First-principles data

compound & space group & observed & method & remark & result \\
\hline
OsTcTi2 & Fm-3m, No. 225 & - & DFT-r2SCAN & - & B0 239 GPa \\
CoMoO6H6 & P2_1, No. 4 & - & r²SCAN+U+rVV10 & - & highest magnetic moment on any atom 2.60 μ_B; magnetic polarization J 0.00 T; energy change from FM to the most stable non-FM ordering -4 meV per magnetic atom \\
K2Te3 & Imma, No. 74 & - & r²SCAN+rVV10 & - & heat of formation -0.8 eV atom⁻¹ \\
Bi2O5SCl2 & C2/c, No. 15 & - & DFT-r2SCAN & - & magnetic moment per atom 0.0 Bohr magnetons per atom \\
BaCsBr3 & R-3, No. 148 & - & the Bethe-Salpeter equation (on r²SCAN's bands) & - & Bethe-Salpeter binding energy Eb of the first singlet exciton 0.983 eV; E(first bright exciton) − E(S1) 17 meV; energy of the first non-dark singlet exciton relative to the lowest singlet 17 meV \\
RbLaO2 & R-3m & - & r²SCAN+U & - & heat of formation -2.9 eV atom⁻¹ \\
LiF & Pm-3n, No. 223 & LiF (Fm-3m): formation enthalpy = -147.45 kcal/mol (single crystal, 298.15 K) & DFT-r2SCAN & - & heat of formation -3.1 eV atom⁻¹ \\
Li2BeSi & P63/mmc & - & DFT-PBE & - & heat of formation -0.2 eV atom⁻¹ \\
CrCo2Cl6 & Pnnm, No. 58 & - & r²SCAN+U+rVV10 & - & highest magnetic moment on any atom 3.43 μ_B; magnetic polarization J 0.00 T; energy change from FM to the most stable non-FM ordering -40 meV per magnetic atom \\
Ca2Rh5B4 & Fmmm & - & DFT-r2SCAN & - & heat of formation -0.7 eV atom⁻¹ \\
BaAg2GeSe4 & I222, No. 23 & volume = 26.44 Å³/atom (diffraction) & DFT-r2SCAN & - & volume per atom 27 Å³ per atom \\
LiNd & Pm-3m & - & DFT-r2SCAN & 4f moments left out; the magnetic order is undecided & magnetic moment per atom 0.3 Bohr magnetons per atom \\